{"compound": "Pd5Sc", "space_group": "F-43m, no. 216", "method": "PET-OMat-S (machine-learned potential)", "volume [Å³/atom]": 17}
{"compound": "scheelite calcium tungsten oxide", "system": "(001)-plane biaxial strain: -1%", "measured": "unstrained CaWO4 (I41/a): volume 13.03 Å³/atom (diffraction)", "method": "DFT (PBE)", "volume [Å³/atom]": 13}
{"compound": "VNb2Ti3N6", "space_group": "Amm2, no. 38", "system": "(001)-plane biaxial strain: -1.5%", "method": "r2SCAN meta-GGA", "volume [Å³/atom]": 10}
{"compound": "AlGaInP3", "space_group": "P3m1, no. 156", "method": "r2SCAN meta-GGA", "volume [Å³/atom]": 22}
{"compound": "LaVO3 (lanthanum vanadite)", "space_group": "Pm-3m, no. 221", "system": "P = 2 GPa", "measured": "LaVO3 (Pm-3m) at ambient pressure: volume 11.96 Å³/atom (diffraction)", "method": "PET-OMat-S (machine-learned potential)", "volume [Å³/atom]": 12}
{"compound": "VTa4N5", "space_group": "P-6m2, no. 187", "system": "(0001)-plane biaxial strain: -1.6%", "method": "r2SCAN meta-GGA", "volume [Å³/atom]": 10}
{"compound": "ordered CoGe0.5Si0.5", "space_group": "P21, no. 4", "method": "DFT (PBEsol)", "volume [Å³/atom]": 11}
{"compound": "half-Heusler BiPtDy", "method": "MACE-MPA-0 (machine-learned potential)", "volume [Å³/atom]": 25}
{"compound": "cubic boron phosphide", "measured": "volume 11.68 Å³/atom (diffraction)", "method": "PET-OMat-S+D3(BJ) (machine-learned potential)", "volume [Å³/atom]": 11}
{"compound": "HgTe (mercuric telluride)", "space_group": "P3221, no. 154", "measured": "HgTe (F-43m): volume 33.70 Å³/atom (diffraction)", "method": "DFT (PBEsol)", "volume [Å³/atom]": 30}
{"compound": "ordered Si0.5Ge0.5", "space_group": "P-6m2, no. 187", "method": "GFN1-xTB (tight binding)", "volume [Å³/atom]": 23}
{"compound": "SnCdSb2", "space_group": "R3m, no. 160", "system": "(0001)-plane biaxial strain: -4.5%", "method": "DFT (PBEsol)", "volume [Å³/atom]": 33}
{"compound": "Ru3Si2", "space_group": "P-6m2, no. 187", "method": "PET-OMat-S (machine-learned potential)", "volume [Å³/atom]": 15}
{"compound": "In4SbAs2P", "space_group": "P-42m", "system": "-1% biaxial strain in the (110) plane", "method": "GFN1-xTB (tight binding)", "volume [Å³/atom]": 28}
{"compound": "Na2PbO2 (sodium plumbite)", "space_group": "C2/c, no. 15", "method": "MACE-MPA-0 (machine-learned potential)", "volume [Å³/atom]": 20}
{"compound": "NiCuAl6", "space_group": "P-6m2", "method": "PET-OMat-S (machine-learned potential)", "volume [Å³/atom]": 15}
{"compound": "Ni2AgCuIn2", "space_group": "Amm2", "method": "DFT (PBEsol)", "volume [Å³/atom]": 17}
{"compound": "MgO", "space_group": "F-43m", "measured": "MgO (Fm-3m): volume 9.34 Å³/atom (296 K, diffraction)", "method": "DFT-LDA", "volume [Å³/atom]": 12}
{"compound": "HfZr3S2Se6", "space_group": "Pm", "method": "PET-MAD-S 1.6+D3(BJ) (machine-learned potential)", "volume [Å³/atom]": 25}